{"compound": "ScAlSi", "space_group": "P-6m2", "method": "PBEsol", "average volume per atom [Å³/atom]": 17.4}
{"compound": "rhombohedral cadmium(II) chloride", "space_group": "R3̄m, no. 166", "system": "(0001) plane strained biaxially by -1%", "method": "PBE+D3", "average volume per atom [Å³/atom]": 25.1, "experimental value": "unstrained CdCl2 (R-3m): volume = 24.94 Å³/atom (diffraction)"}
{"compound": "rhombohedral B₅AlN₆", "space_group": "R3, no. 146", "method": "LDA", "average volume per atom [Å³/atom]": 6.5}
{"compound": "cubic V₃Co", "space_group": "Pm3̄n, no. 223", "method": "PBEsol", "average volume per atom [Å³/atom]": 12.2}
{"compound": "trigonal Zr₂Sn₂S₇Se", "space_group": "P3m1, no. 156", "system": "under 0.5 GPa", "method": "PBE+D3(BJ)", "average volume per atom [Å³/atom]": 22.3}
{"compound": "rhombohedral Cd₆As₃P", "space_group": "R3̄m, no. 166", "method": "LDA", "average volume per atom [Å³/atom]": 24.2}
{"compound": "hexagonal zinc germanium nitride", "space_group": "P6̄m2, no. 187", "system": "under 1.5 GPa", "method": "PBE+D3(BJ)", "average volume per atom [Å³/atom]": 12.7, "experimental value": "ZnGeN2 (Pna21) at ambient pressure: volume = 11.40 Å³/atom (diffraction)"}
{"compound": "rhombohedral Sc₆InN₇", "space_group": "R3̄m, no. 166", "system": "(0001) plane strained biaxially by +1%", "method": "PBEsol", "average volume per atom [Å³/atom]": 11.6}
{"compound": "orthorhombic HfZrTi₂Se₈", "space_group": "C222, no. 21", "method": "PBEsol", "average volume per atom [Å³/atom]": 23.3}
{"compound": "tetragonal Cd₂STe", "space_group": "P4̄m2, no. 115", "method": "LDA", "average volume per atom [Å³/atom]": 27.7}
{"compound": "rhombohedral Pb₅C₃Ge₂", "space_group": "R3m, no. 160", "method": "PET-OMat-S (machine-learned potential)", "average volume per atom [Å³/atom]": 24.1}
{"compound": "rhombohedral CuAl₇", "space_group": "R3̄m, no. 166", "method": "PET-OMat-S (machine-learned potential)", "average volume per atom [Å³/atom]": 15.7}
{"compound": "trigonal Ni₂AuInBi", "space_group": "P3m1, no. 156", "method": "SevenNet-0 (machine-learned potential)", "average volume per atom [Å³/atom]": 18.9}
{"compound": "tetragonal RbKCl₂", "space_group": "P4/mmm, no. 123", "system": "uniaxial strain ε = +1.5% along [100]", "method": "MACE-MPA-0 (machine-learned potential)", "average volume per atom [Å³/atom]": 35.3}
{"compound": "monoclinic InAl₅N₆", "space_group": "Cm, no. 8", "system": "(100) plane strained biaxially by +2.4%", "method": "CHGNet 0.3.0 (machine-learned potential)", "average volume per atom [Å³/atom]": 11.7}
{"compound": "trigonal AuTlSeTe", "space_group": "P3m1, no. 156", "system": "under 2 GPa", "method": "PBE", "average volume per atom [Å³/atom]": 31.1}
{"compound": "tetragonal Hg₂Ca₂AsSb", "space_group": "P4mm, no. 99", "method": "rVV10", "average volume per atom [Å³/atom]": 31.9}
{"compound": "orthorhombic GeSi₃O₈", "space_group": "Immm, no. 71", "system": "(001) plane strained biaxially by +0.75%", "method": "MACE-MPA-0 (machine-learned potential)", "average volume per atom [Å³/atom]": 8.6}
{"compound": "rock-salt rubidium chloride", "system": "under 1.5 GPa", "method": "r²SCAN", "average volume per atom [Å³/atom]": 33.6, "experimental value": "RbCl (Fm-3m) at ambient pressure: volume = 35.60 Å³/atom (diffraction)"}
{"compound": "monoclinic Mg₂Al₅", "space_group": "C2/m, no. 12", "method": "PBEsol", "average volume per atom [Å³/atom]": 17.9}
{"compound": "orthorhombic BaPbSn₂O₆", "space_group": "Pmm2, no. 25", "system": "under 8 GPa", "method": "LDA", "average volume per atom [Å³/atom]": 12.9}
{"compound": "monoclinic InAlGa₂As₂Sb₂", "space_group": "Pm, no. 6", "method": "MACE-MPA-0 (machine-learned potential)", "average volume per atom [Å³/atom]": 28.2}
{"compound": "cubic CaCoO₃", "space_group": "Pm3̄m, no. 221", "system": "under 4 GPa", "method": "PBEsol", "average volume per atom [Å³/atom]": 10.0}
{"compound": "cubic B₃AlN₄", "space_group": "P4̄3m, no. 215", "method": "PBEsol", "average volume per atom [Å³/atom]": 7.0}